{"compound": "wurtzite CdTe", "space_group": "P63mc", "method": "WC", "volume [Å³/atom]": 33.8, "experiment": "CdTe (F-43m): volume 34.01 Å³/atom (diffraction)"}
{"compound": "MnBi2P2I2", "space_group": "R-3m", "system": "-1% isotropic strain within the (0001) plane", "method": "rev-vdW-DF2", "volume [Å³/atom]": 27.3}
{"compound": "4H-Si", "space_group": "P63/mmc", "system": "+1% biaxial strain in the (11-20) plane", "method": "PBEsol", "volume [Å³/atom]": 20.4, "experiment": "unstrained Si (Fd-3m): volume 20.02 Å³/atom (300 K, diffraction)"}
{"compound": "ScGa3O6", "space_group": "Cm", "method": "PBEsol", "volume [Å³/atom]": 10.6}